In experiments on Zn7Sb2O12 (Cmme), the volume is 11.40 Å³/atom (293 K, diffraction). r²SCAN predicts that Zn7Sb2O12 [C2/c, No. 15] has a mean atomic volume of 11.3 Å3/atom.
r²SCAN gives BaMg3Si2 [C2/m] a mean atomic volume of 24.1 Å3/atom.
r²SCAN gives TiU2K3S6 [C2/m, No. 12] a mean atomic volume of 25.2 Å3/atom.
r²SCAN predicts that YLaGe [Cm, No. 8] has a mean atomic volume of 29.0 Å3/atom.
r²SCAN predicts that Ca2Ni2Rh [Immm] has a mean atomic volume of 18.3 Å3/atom.
r²SCAN gives Au5Sb [Cmmm, No. 65] a mean atomic volume of 18.8 Å3/atom.
r2SCAN+rVV10 predicts that C15H16Cl2N2Pd [P-1, No. 2] has a mean atomic volume of 10.3 Å3/atom.
r2SCAN+U predicts that PaHfMoO6 [P-31c] has a mean atomic volume of 13.1 Å3/atom.
r²SCAN gives YMn2Ga4 [I4/mmm] a mean atomic volume of 16.6 Å3/atom.
r2SCAN+rVV10 predicts that ZrLiCl4 [P2/m, No. 10] has a mean atomic volume of 22.1 Å3/atom.
r²SCAN predicts that ZnAuScY [F-43m, No. 216] has a mean atomic volume of 21.0 Å3/atom.
r²SCAN gives Cu2YP2 [P-3m1, No. 164] a mean atomic volume of 16.8 Å3/atom.